Calculated properties

hexagonal Al5Mo (No. 182) | r2SCAN-L (remark: doubtful: it includes the strain energy of another functional's geometry) | structural energy difference relative to the P321 form -5.79 meV atom⁻¹
triclinic C10H7F2N3O (No. 2), pressurized to 2 GPa | HSE03 (remark: doubtful) | directionally averaged hole effective mass (harmonic mean) 1.907 m_e
rhombohedral BiH6V (No. 148) | DFT-PBEsol | density of states within about 0.2 eV of the Fermi energy 0.680 states/eV per atom | spin polarization near the Fermi level 91.43 % | largest single-site spin moment (m_max) 1.694 μB
hexagonal Ag3Al2Sr (No. 191) | MS-PBEl | enthalpy of formation -0.29 eV per atom
tetragonal Co4Si (No. 87), 120° spiral magnetic order | DFT-PBEsol (remark: doubtful) | relative energy vs. the run started with all spins parallel 20.60 meV per Co atom
tetragonal Al5CoTi2 (No. 123), pressurized to 4.5 GPa | DFT-PBEsol | ΔV/V -3.329 %
orthorhombic CdMgSe5Zn3 (No. 44) | DFT-PBEsol | directionally averaged hole effective mass (harmonic mean) 0.289 m_e
tetragonal Al2CrIn (No. 139) | DFT-PBEsol | ρ_calc 5.728 g cm⁻³ | mean distance to the closest neighbouring atom 2.767 angstrom | unit-cell edge length a 3.913 angstrom | c lattice constant 8.360 angstrom | In-site bond length averaged over the 12 nearest neighbours 2.831 angstrom
monoclinic NiSn (No. 12) | DFT-HSE06 | mean atomic volume 16.2 Å³/atom [experiment: NiSn (P63/mmc): volume 18.18 Å³/atom (diffraction)]
cubic Ta5W3 (No. 229) | rev-vdW-DF2 | density of states within about 0.2 eV of the Fermi energy 0.924 states/eV per atom
hexagonal C2SiTi (No. 186), lattice parameters set to HfSiC2 values | DFT (LDA) | effective mass of electrons 0.77 m_e
tetragonal ordered Ga0.6Al0.4As (No. 119), (001) plane strained biaxially by +1% | DFT-r2SCAN | mean atomic volume 23.0 Å³/atom
δ′-dititanium nitride, uniaxially strained by +2.4% along [001] | DFT-r2SCAN | unit-cell edge length a 4.119 angstrom | c lattice constant 9.077 angstrom | ρ_calc 4.734 g cm⁻³ | mean distance to the closest neighbouring atom 2.068 angstrom | minimum first-shell coordination distance d_min of N 2.068 angstrom | longest center-to-vertex distance in the N coordination polyhedron 2.079 angstrom [experiment: unstrained Ti2N (P42/mnm): density 4.91 g/cm³ (X-ray density); unstrained Ti2N (tetragonal ordered, I41/amd): a = 4.226, c = 8.452 Å (annealed at 800 K)]
PbS (Pm-3m) | vdW-DF3-opt1 | density of states within about 0.2 eV of the Fermi energy 0.325 states/eV per atom | mean magnitude of the group velocity on the Fermi surface 4.655 10⁵ m/s
trigonal As2CaCePd2 (No. 164) | PET-OMat-S (machine-learned potential) | mean atomic volume 21.2 Å³/atom
triclinic C26H18Se2 (No. 2) | MGGAC (remark: doubtful) | effective mass of electrons 7.88 m_e
rhombohedral Co4Sc3Zn (No. 166) | MS1 (remark: doubtful: it includes the strain energy of another functional's geometry) | enthalpy of formation -0.27 eV per atom
ZnSn2HgSe4 (P2/m) | DFT-PBEsol | Zn-site bond length averaged over the 6 nearest neighbours 2.722 angstrom
trigonal ordered MgS0.25Te0.75 (No. 156) | DFT-PBEsol (remark: without LO-TO splitting) | maximum zone-center phonon frequency (no LO-TO splitting) 363 cm⁻¹
Sr2Fe2BiSbN (Cm) | PET-OMat-S (machine-learned potential) | bulk modulus B 53 GPa
orthorhombic ordered Ga0.5Al0.5Bi (No. 40) | MACE-MPA-0 (machine-learned potential) | mean atomic volume 32.8 Å³/atom
hexagonal As2Sb2VZr3 (No. 187) | SevenNet-0 (machine-learned potential) | arithmetic mean of the Voigt and Reuss shear moduli 21.52 GPa | E_VRH 59.82 GPa | C11 103.0 GPa | C12 80.35 GPa | C13 85.56 GPa | C33 109.6 GPa
tetragonal Co3Fe3Ni (No. 107), (110) plane strained biaxially by -1.2% | DFT-r2SCAN | lattice strain Δd/d0 of the (110) planes 2.006 %
tetragonal Ba3HfO7Sn (No. 107) | DFT-r2SCAN (remark: doubtful) | directionally averaged hole effective mass (harmonic mean) 1.552 m_e
tetragonal Cd4PbSe2Te3 (No. 119) | DFT-r2SCAN | effective mass of electrons 0.21 m_e
AlSe (aluminum monoselenide), atomically thin sheet, in-plane strain: -2%, biaxial | DFT-r2SCAN | softest optical mode frequency at q = 0 (negative if unstable) 62.79 cm⁻¹
tetragonal ordered Cd0.6Zn0.4S (No. 119) | PET-OMAD-S (machine-learned potential) | C44 31.42 GPa | Poisson's ratio νH in the Hill approximation 0.346 | polycrystalline longitudinal sound velocity 4.544 km s⁻¹ | transverse elastic wave velocity in the polycrystal 2.207 km s⁻¹ | elastic-constant Debye temperature TD 261.9 K
orthorhombic ordered Zr0.75Ti0.25Se2 (No. 65), uniaxial ε_[010] = +3%, ε⊥ = 0 | sX-LDA | calculated VBM–CBM gap 0.30 eV
tetragonal Ir3Ta (No. 139) | DFT-r2SCAN | C33 571.9 GPa | C44 250.3 GPa | Poisson's ratio νH in the Hill approximation 0.247 | polycrystalline longitudinal sound velocity 5.436 km s⁻¹ | transverse elastic wave velocity in the polycrystal 3.149 km s⁻¹ | elastic-constant Debye temperature TD 423.2 K
CrPt4Zn (P4/mmm) | DFT-PBEsol (remark: not the ground state) | density of states within about 0.2 eV of the Fermi energy 0.701 states/eV per atom | spin polarization near the Fermi level 8.08 % | arithmetic mean of the Voigt and Reuss shear moduli 106.2 GPa | E_VRH 280.0 GPa | C11 472.8 GPa | C12 125.2 GPa
tetragonal GePd8 (No. 139) | mBEEF | calculated VBM–CBM gap 0.00 eV
trigonal BiIn5Ni2Pd2 (No. 156) | r2SCAN+rVV10 | enthalpy of formation -0.27 eV per atom